First-principles data

1. tetragonal BaVO2H [P4/mmm]: GGA-PBEsol DOS within ~0.2 eV of EF 0.391 states/eV per atom, spin polarization near the Fermi level 59.19 %, Hill-averaged shear modulus GH 83.42 GPa, isotropic Young's modulus in the Voigt–Reuss–Hill (VRH) scheme 205.9 GPa, elastic stiffness coefficient c11 269.1 GPa, elastic stiffness coefficient c12 104.8 GPa
2. monoclinic Pb3MoO6 [C2/m], (001) plane strained biaxially by -3%, remaining dimensions unchanged: HSE12s theoretical VBM–CBM gap 1.95 eV
3. half-Heusler YNiBi, -1% (001) biaxial strain: optB88-vdW strain energy 2.898 meV/atom, direction-averaged in-plane stress σip (positive for tension) -2.082 GPa
4. rhombohedral FeMn3Ni3 [R3m], -0.8% [0001] uniaxial strain: PET-MAD-S 1.6 (machine-learned potential) strain energy 0.924 meV/atom, uniaxial stress (tension positive) -3.624 GPa
5. tetragonal Sr4CaZn [P4/mmm], -3.6% (001) biaxial strain: r2SCAN+SOC DOS within ~0.2 eV of EF 1.132 states/eV per atom, strain energy 11.08 meV/atom, direction-averaged in-plane stress σip (positive for tension) -1.179 GPa
6. orthorhombic Mg2Pt4B [Cmmm], -3% (001) biaxial strain: HSE (remark: doubtful: differences from other cells or methods may come from unequal k-meshes, smearings or other settings) DOS within ~0.2 eV of EF 0.218 states/eV per atom
7. trigonal YCuS2 [P3m1]: HSE formation energy per atom -1.61 eV per atom
8. tetragonal ZrNbPd12Sb2 [I4/mmm], uniaxial ε_[100] = +1.6%, ε⊥ = 0: r²SCAN mean nearest-neighbour (NN) spacing 2.789 angstrom, shortest bond length from Zr to its first coordination sphere 2.808 angstrom, d_max from Zr to its first coordination shell 2.872 angstrom
9. tetragonal CsTlMnCl4Br2 [I-4m2]: PET-OMat-S (machine-learned potential) mean atomic volume 31.4 Å^3/atom
10. monoclinic HfAu4Zn [C2/m]: HSE formation energy per atom -0.40 eV per atom
11. rhombohedral Mg3HgZnSe5 [R3m]: PET-MAD-S 1.6 (machine-learned potential) (remark: without LO-TO splitting) highest-frequency Γ mode without LO–TO splitting 326 cm-1
12. tetragonal PbTaNO2 [P4/mmm], same cell size and shape as BaTaNO2: r²SCAN mean nearest-neighbour (NN) spacing 2.223 angstrom, average of the 12 shortest interatomic distances from the Pb site 2.903 angstrom
13. orthorhombic InPbI3 [Cmcm]: r²SCAN mean atomic volume 41.8 Å^3/atom
14. rhombohedral BaBi2HfO6 [R3], [0001]–[1-100] shear strain: +1.5%: HSE mean nearest-neighbour (NN) spacing 2.176 angstrom, shortest bond length from Bi to its first coordination sphere 2.184 angstrom, d_max from Bi to its first coordination shell 2.696 angstrom
15. wurtzite InN [P63mc], +2.25% biaxial strain in the (0001) plane: PET-OMat-S (machine-learned potential) (remark: without LO-TO splitting) highest-frequency Γ mode without LO–TO splitting 520 cm-1; vs observed: InN (F-43m): highest zone-centre phonon 457 cm⁻¹ (film, Raman scattering)
16. monoclinic C2HgN2Se2 [P2_1/c]: rVV10 average electron effective mass 0.98 m_e